Relaxed structures from a DFT study of Zn on Si's site in Si3N4 (P63/m)

They can include metastable forms and reference structures, such as a clean host or a free molecule. Learned potentials proposed many of the starting structures, and made any amorphous part.

A periodic cell (N48Si35Zn, charge +2), relaxed in HSE06:
84
Lattice="3.8028 -6.5866 5.8122 -7.6055 0 5.8122 -3.8028 -6.5866 -5.8122" pbc="T T T"
Si -4.014 -4.053 -2.255
N -2.784 -8.771 -2.163
N -6.271 -6.423 -2.157
N -2.385 -4.623 -2.168
N -1.114 -11.023 -0.898
N -4.792 -4.389 -0.753
N -1.399 -1.987 -0.77
Si -3.609 -9.258 -0.72
N -5.178 -8.557 -0.72
N -9.01 -6.813 -0.733
N -1.365 -6.823 -0.664
Si -6.195 -5.439 -0.746
Si -1.562 -5.066 -0.699
N -3.796 -2.194 0.602
Zn -0.251 -10.497 0.734
N -7.597 -8.78 0.733
N -2.771 -8.794 0.74
Si -6.008 -8.103 0.731
Si -8.981 -7.751 0.73
N -6.166 -6.377 0.717
N -2.406 -4.567 0.713
Si -3.998 -3.906 0.696
Si -2.207 -1.521 0.701
Si -1.463 -7.677 0.834
N 0.024 -8.612 1.449
N -4.795 -4.403 2.149
Si -2.472 -12.072 2.193
N -3.845 -11.01 2.171
Si -3.615 -9.31 2.188
N -5.193 -8.579 2.198
N -8.993 -6.824 2.212
N -1.571 -6.691 2.209
Si -6.167 -5.448 2.169
Si 1.381 -5.385 2.156
Si -9.097 -5.111 2.239
Si -1.61 -4.975 2.188
N -7.546 -4.401 2.201
N 0.001 -4.367 2.182
Si -7.31 -2.695 2.186
Si 0.207 -2.651 2.176
N -1.383 -1.966 2.165
N -1.098 -11.144 2.283
N -0.003 -8.744 3.028
Si -7.797 -10.498 3.543
N -6.246 -11.243 3.621
N -2.823 -8.757 3.646
Si 1.678 -8.071 3.574
Si -1.496 -7.678 3.586
N -6.168 -6.391 3.631
N 1.382 -6.386 3.591
N -2.426 -4.557 3.641
Si -4.018 -3.897 3.608
N -6.552 -2.19 3.643
N -3.801 -2.2 3.594
Si -2.217 -1.534 3.633
Si -5.167 -1.165 3.618
N -7.61 -8.799 3.742
Si -6.01 -8.109 3.659
Si -8.994 -7.76 3.676
Si -5.325 -11.697 5.022
N -1.379 -6.8 5.05
N -4.823 -4.391 5.048
N -3.776 -10.977 5.057
Si -3.607 -9.269 5.108
Si 1.275 -5.474 5.058
Si -6.204 -5.418 5.064
Si -1.614 -5.055 5.07
N -7.59 -4.393 5.087
N -0.028 -4.384 5.087
Si -7.385 -2.679 5.076
N -5.242 -8.602 5.152
N -6.054 -11.258 6.542
N -2.759 -8.779 6.524
Si -1.371 -7.749 6.51
N 1.38 -6.394 6.504
N -6.166 -6.345 6.526
N -2.452 -4.646 6.516
Si -4.013 -3.904 6.488
N -6.601 -2.153 6.533
Si -5.94 -8.033 6.633
N -4.82 -4.382 7.932
N -5.06 -8.532 7.999
N -1.409 -6.817 7.965
Si -1.619 -5.102 7.959

A periodic cell (N48Si35Zn, charge +2), relaxed in DD-RSH-CAM with forces of up to 0.13 eV/Å left:
84
Lattice="3.8028 -6.5866 5.8122 -7.6055 0 5.8122 -3.8028 -6.5866 -5.8122" pbc="T T T"
Si -4.014 -4.06 -2.25
N -2.79 -8.771 -2.162
N -6.273 -6.421 -2.156
N -2.383 -4.63 -2.173
N -1.115 -11.025 -0.907
N -1.404 -1.981 -0.773
Si -3.613 -9.257 -0.718
N -5.181 -8.554 -0.72
N -9.01 -6.821 -0.734
N -1.367 -6.826 -0.665
Si -6.193 -5.436 -0.746
Si -1.561 -5.07 -0.702
N -4.786 -4.393 -0.748
N -3.796 -2.197 0.606
Zn -0.257 -10.486 0.743
N -7.595 -8.781 0.73
N -2.77 -8.795 0.742
Si -6.009 -8.098 0.732
Si -8.982 -7.761 0.728
N -6.164 -6.372 0.718
N -2.4 -4.572 0.713
Si -3.989 -3.909 0.698
Si -2.212 -1.518 0.7
Si -1.466 -7.673 0.836
N 0.027 -8.599 1.448
Si -2.47 -12.069 2.196
N -3.845 -11.01 2.17
Si -3.623 -9.309 2.186
N -5.199 -8.575 2.2
N -8.992 -6.832 2.209
N -1.577 -6.694 2.213
Si -6.163 -5.443 2.17
Si 1.382 -5.38 2.156
Si -9.088 -5.122 2.242
Si -1.609 -4.979 2.189
N -7.545 -4.4 2.198
N -4.79 -4.402 2.15
N 0 -4.365 2.183
Si -7.315 -2.694 2.188
Si 0.201 -2.649 2.176
N -1.387 -1.961 2.165
N -1.103 -11.142 2.296
N -0.002 -8.741 3.026
Si -7.787 -10.497 3.538
N -6.239 -11.246 3.62
N -2.827 -8.755 3.641
Si 1.674 -8.064 3.57
Si -1.498 -7.68 3.588
N -6.167 -6.387 3.631
N 1.38 -6.382 3.589
N -2.422 -4.561 3.643
Si -4.012 -3.9 3.608
N -6.556 -2.191 3.644
N -3.802 -2.204 3.595
Si -2.222 -1.531 3.634
Si -5.167 -1.171 3.616
N -7.612 -8.799 3.743
Si -6.015 -8.105 3.661
Si -8.999 -7.765 3.675
Si -5.314 -11.707 5.014
N -3.773 -10.972 5.055
Si -3.608 -9.264 5.106
N -1.381 -6.803 5.053
Si 1.271 -5.477 5.055
Si -6.199 -5.41 5.062
Si -1.611 -5.058 5.072
N -7.591 -4.394 5.085
N -4.816 -4.389 5.05
N -0.027 -4.384 5.087
Si -7.392 -2.679 5.075
N -5.243 -8.595 5.154
N -6.045 -11.276 6.538
N -2.763 -8.781 6.525
Si -1.373 -7.756 6.511
N 1.378 -6.392 6.504
N -6.159 -6.334 6.524
N -2.448 -4.648 6.516
Si -4.007 -3.905 6.49
N -6.607 -2.155 6.531
Si -5.937 -8.019 6.635
N -4.816 -4.381 7.933
N -5.063 -8.529 7.998
N -1.41 -6.821 7.965
Si -1.616 -5.106 7.957
